crystal	symmetry	case	method	remark	result	measured
TiSi (100)	Cmmm	d_slab = 7.3 Å	DFT-LDA	doubtful: it includes the strain energy of another functional's geometry	surface energy 2.0 J/m²	-
rock-salt NbC	-	molybdenum atom occupying a niobium lattice site, 1 in every 16 substituted	rev-vdW-DF2	-	density of states within about 0.4 eV of the Fermi level 0.379 states/eV per atom	-
W2MoTe4Se2	-	sheet	WC	-	hole mass (harmonic mean over directions) 0.489 m_e	-
Ga3Al2P3As2	Cm	-	GFN1-xTB (tight binding)	-	shear modulus (Hill average) 34.44 GPa; Young's modulus (Hill average) 87.28 GPa; Poisson's ratio (Hill average) 0.267; Vickers hardness (empirical estimate) 5.200 GPa	-
wurtzite ZnTe (11-20)	P63mc	d_slab = 8.7 Å	HSEsol	-	calculated band gap 2.8 eV	ZnTe (P63mc): optical gap 3.13 eV (nanostructure, 1.5 nm, (11-20) face, UV-Vis absorption)
Pd5Ni	P-3m1	(10-10) surface, 9.6 Å film	DFT (PBE)	-	work function 4.9 eV	-
Ga3AlAs4	Cm	cadmium atom occupying an aluminum lattice site (site 1 of 2), 1 in every 4 substituted	DFT (PBEsol)	-	lattice constant a 13.28 Å; lattice constant b 7.997 Å; lattice constant c 9.652 Å; mean distance from the doped site to its 4 nearest neighbours 2.576 Å; change in volume per atom 0.978 %	-
ZrHf5N6	C2/m	-	DFT (PBEsol)	-	formation energy -2.2 eV per atom	-
GeSi2N4	Pm	neutral Si-on-Ge antisite (site 2 of 2), 28-atom cell	DFT (PBE)	-	mean outward shift of the defect site's first shell of neighbours -0.079 Å; largest shift of a host atom 0.086 Å	-
SnBiSbTe4	R3m	-	revTPSS	doubtful: it includes the strain energy of another functional's geometry	formation energy -0.2 eV per atom	-
Ga2Al2SiO8	Cm	-	DFT (PBE)	-	formation energy -2.5 eV per atom	-
Ti3Ta3C4Si2	P3m1	neutral silicon self-interstitial, 48-atom cell, chemical potentials of the pure elements	DFT (PBE)	doubtful	formation energy 1.7 eV	-
Hf5Zr (11-20)	P-6m2	d_slab = 9.5 Å	r2SCAN meta-GGA	doubtful: it includes the strain energy of another functional's geometry	surface energy 1.9 J/m²	-
ZrGeO4 (100)	I-4m2	d_slab = 3.8 Å	HSE06 hybrid DFT	-	electron affinity 3.9 eV	-
PbSn2O3	P21/m	two-dimensional (2D) nanosheet, 2L	PBE+D3(BJ)	-	cleavage energy 0.5 J/m²	-
LaY (11-20)	P3m1	d_slab = 7.4 Å	SevenNet-0 (machine-learned potential)	-	surface energy 0.5 J/m²	-